Compound, Symmetry, System, Functional, Remark, Result, measured
gadolinium scandate, Pnma, H at an interstitial site, r2SCAN, -, volume change on inserting one H atom 6.0 Å^3; total magnetic moment of the cell with one extra H atom relative to the pristine cell 0.18 Bohr magnetons, -
Ca2Ir, Fm-3m, (111) slab, PBE, -, work function Φ 2.6 eV, -
"ZnTe with 10% CdTe, doped with 10^16.65 cm⁻³ P, grown at 1000 °C with anion share 0.2 and 10^0 bar of hydrogen", -, -, VASP (PBEsol with hybrid band edges), -, base-10 logarithm of the hole concentration per cm³ 17.13; acceptor ionization energy 0.0452 eV; log₁₀(solubility/cm⁻³) 19.35; μ − μ_sat -1.19 eV, -
Yb8Si11, Imm2, -, r2SCAN+rVV10, -, atomic volume 20 Å3/atom, -
ThO(TeO3), P21/c, -, r2SCAN+D4, -, E_exf 29.9 meV/Å², -
ScNiSn, F-43m, -, r2SCAN, -, mass per unit volume 6.40 g/cc; cohesive energy 4.63 eV/atom; density of states at the Fermi level 1.049 per eV per atom, -
CaNi3Zn2, P6/mmm, -, r2SCAN, -, mass per unit volume 6.60 g/cc; energy above the lowest-energy combination of other phases -12 meV atom⁻¹; cohesive energy 3.42 eV/atom; density of states at the Fermi level 0.53 per eV per atom, -
LuZrPd2, P4/nmm, -, r2SCAN, -, ΔE_f -0.8 eV/atom, -
Ag3PaTe4, P-43m, -, HSE06, -, calculated band gap E_g 1.2 eV, -
CeCuAs2, P4/nmm, -, PBEsol, -, PBEsol band gap excluding f states (at the Hubbard-I valence) 0.0 eV, -
"Ge:Ga (N_Ga = 10^19.78 cm⁻³, T_growth = 700 °C)", -, -, our DFT code (r2SCAN), "in holes, at the solubility limit", common logarithm of the doping limit per cubic centimetre 20.82, -
cadmium–oxygen defect pair in the GaN lattice, -, -, VASP (PBE+U), -, trap energy E_T − E_V 0.2062 eV; log₁₀ of the hole capture rate constant -6.48 cm³/s; deep-level transient spectroscopy (DLTS) peak temperature 99.8 K; energy of the luminescence band 2.83 eV, -
aluminum tantalate, I41md, -, r2SCAN+rVV10, -, atomic volume 10 Å3/atom, AlTaO4 (C2/m): volume = 11.73 Å³/atom (diffraction)
isolated Nb center in HfO2:Nb for Δμ(O) = −4.3 eV, -, -, HSE06, Fermi level 2 eV below the conduction edge, energy of formation 0.529 eV, -
"Ge–30% Si alloy with gallium doping of 10^15.2 cm⁻³, grown at 700 °C under a hydrogen partial pressure of 10^−2 bar and post-annealed at 675 °C", -, -, VASP (PBEsol), an upper limit, log₁₀ of the concentration of compensating charges in cm⁻³ 12, -
Pb9Te10, R-3m, -, r2SCAN, -, mass per unit volume 7.84 g/cc; energy above the lowest-energy combination of other phases 55 meV atom⁻¹; cohesive energy 2.95 eV/atom; density of states at the Fermi level 0.67 per eV per atom, -
"SnO, doped with 10^19.05 cm⁻³ Na, grown at 545 °C with anion share 1", -, -, our DFT code (r2SCAN), -, base-10 logarithm of the hole concentration per cm³ 19.41; acceptor ionization energy 0.0606 eV; log₁₀ of the concentration of compensating charges in cm⁻³ 12.16; μ − μ_sat -0.203 eV, -
WFeP, Pnma, (210) slab, r2SCAN, -, work function Φ 4.5 eV, -
PaIrSi3, I4mm, -, r2SCAN, -, site magnetic moment (max.) 0.53 Bohr magnetons; saturation magnetization 0.09 T; absolute spin polarisation at the Fermi level 22 %; FM stabilisation energy against the most favourable competing order 10 meV per magnetic atom, -
H2O, Pn-3m, -, r2SCAN, -, atomic volume 4 Å3/atom, H2O (R-3): volume = 8.32 Å³/atom (diffraction)
zinc tungstate, I-4, -, rev-vdW-DF2, -, ΔE_f -2.0 eV/atom, "ZnWO4 (P2/c): formation enthalpy = -1231 kJ/mol (298 K, Kubaschewski's thermochemical tables)"
c-zirconium(IV) nitride, I-43d, -, r2SCAN+rVV10, -, total magnetic moment per atom 0.0 μ_B/atom, -
"MoS2: monolayer MoS2 with 1 Mo, 1 N and 2 O added, and 2 S removed, structure 6e1492", -, -, our DFT code (PBEsol), -, total energy change from the initial state 1.91 eV, -
α-lithium aluminate, R-3m, -, HSE06, -, calculated band gap E_g 8.4 eV, -
34 nm P-doped Si layer (1×10²¹ cm⁻³) on a substrate doped with B (5×10¹⁸ cm⁻³) after annealing at 1130 °C for 0.003 s, -, -, r2SCAN solubility by mass action in a pair-diffusion simulation, -, active dopant concentration at the surface 23.7 10¹⁹ cm⁻³, -
K3Br2Cl, P-3m1, -, HISS, -, band gap calculated with HISS 6.26 eV; calculated difference between the lowest direct and fundamental band gaps (E_dir − E_g) in HISS 0.00 eV, -
Pb3Cu2Si2S8, C2, -, HSE06, -, calculated smallest valence-to-conduction band separation at the same k-point 2.28 eV, -
BaScCu8, R3m, compare: mixture, LDA against the same mixture, -, LDA energy relative to the mixture of competing phases 109 meV atom⁻¹, -
Th4C3O, Pm-3m, -, r2SCAN, -, mass per unit volume 10.93 g/cc; cohesive energy 7.27 eV/atom; density of states at the Fermi level 0.51 per eV per atom, -
rock-salt cesium iodide, -, -, "derived from our DFT code (HSE06), and from the study of self-trapping (r2SCAN+rVV10, with the carrier's self-interaction removed)", -, calculated E_g − STH level depth 2.74 eV, -
La2NiRu, Pm-3m, -, r2SCAN, -, atomic volume 22 Å3/atom, -
AcBi2O4I, P4/mmm, -, r2SCAN+D4, -, calculated band gap E_g 1.6 eV, -